Simulation summary

With PBE, we obtain for Ca2RuTaO6 (I4/m) an atomic volume of 12.1 Å³/atom.
Experimentally, Fe (Im-3m) has a volume of 11.77 Å³/atom (300 K, diffraction). With PBEsol, we obtain for Fe (Im-3m, #229) (started as bcc) an atomic volume of 11.0 Å³/atom.
Calculations on the lead hafnium titanium oxide Pb₂HfTiO₆ (P4mm, #99) (-0.5% uniaxial strain along [001]) with MACE-MPA-0+D3(BJ) (machine-learned potential) yield an atomic volume of 13.6 Å³/atom.
Calculations on SnCd₄SiO₈ (P2/m, #10) with PBEsol yield an atomic volume of 11.8 Å³/atom.
With PBE+U, we obtain for Li3AgMn2O6 (C2/m) an atomic volume of 9.8 Å³/atom.
Calculations on K2RbScCl6 (Fm-3m) with LAK yield an atomic volume of 33.3 Å³/atom.
With SevenNet-l3i5 (machine-learned potential), we obtain for RuPd2Ni3Si3 (Amm2) (+3% biaxial strain in the (001) plane) an atomic volume of 12.9 Å³/atom.
Calculations on the zirconium titanium silicide ZrTi₃Si₄ (Pm, #6) with PBEsol yield an atomic volume of 15.3 Å³/atom.
With MACE-MPA-0 (machine-learned potential), we obtain for AgTl₄ intermetallic (Im-3m, #229) (at 2 GPa) an atomic volume of 30.6 Å³/atom.
Calculations on CdZnS2 (P-4m2) with r2SCAN+D3(BJ)-ATM yield an atomic volume of 22.1 Å³/atom.
With PBEsol, we obtain for RuRhAl₂ intermetallic (P4/mmm, #123) an atomic volume of 13.1 Å³/atom.
Calculations on Ni6AuHg (P-6m2) (+0.75% biaxial strain in the (11-20) plane) with PBEsol yield an atomic volume of 12.4 Å³/atom.
Calculations on Ge₅C₇ (Cm, #8) (-2.25% biaxial strain in the (010) plane) with PET-OMAD-S (machine-learned potential) yield an atomic volume of 11.9 Å³/atom.
Experiment gives ZrSiO4 (I41/amd) at ambient pressure a volume of 10.94 Å³/atom (diffraction). With PBE, we obtain for ZrSiO₄ (Cmmm, #65) (at 6 GPa) an atomic volume of 10.3 Å³/atom.
Calculations on Ta₂VMn intermetallic (P2/m, #10) (-2% biaxial strain in the (001) plane) with PBE yield an atomic volume of 15.0 Å³/atom.
Experimentally, Ru (P63/mmc) has a volume of 13.55 Å³/atom (diffraction). Calculations on fcc Ru with PBE yield an atomic volume of 13.9 Å³/atom.
With PET-OMat-S (machine-learned potential), we obtain for the barium nitride Ba₃N (P6₃/mcm, #193) (+1% uniaxial strain along [0001]) an atomic volume of 46.1 Å³/atom.
Measurements on YCl3 (C2/m) at ambient pressure find a volume of 31.05 Å³/atom (diffraction). With PET-OMAD-S+D3(BJ) (machine-learned potential), we obtain for the yttrium chloride YCl₃ (R-3, #148) (at 1 GPa) an atomic volume of 26.4 Å³/atom.
Calculations on SrAl2NbO6 (P-3m1) with PBE yield an atomic volume of 12.0 Å³/atom.
Calculations on AgSr₂O₆I (Fm-3m, #225) with MACE-MPA-0 (machine-learned potential) yield an atomic volume of 14.8 Å³/atom.
With PBE, we obtain for HfSi₃O₈ (P2/m, #10) an atomic volume of 9.2 Å³/atom.
With PBE, we obtain for Zr₃Si₃N₈ (P-6, #174) (-1.6% biaxial strain in the (0001) plane) an atomic volume of 13.5 Å³/atom.
With PBEsol, we obtain for TaVSe5 (I4mm) (at 1 GPa) an atomic volume of 35.5 Å³/atom.
Calculations on the mercury zinc selenide HgZnSe₂ (P3m1, #156) (-0.8% biaxial strain in the (0001) plane) with r2SCAN yield an atomic volume of 25.8 Å³/atom.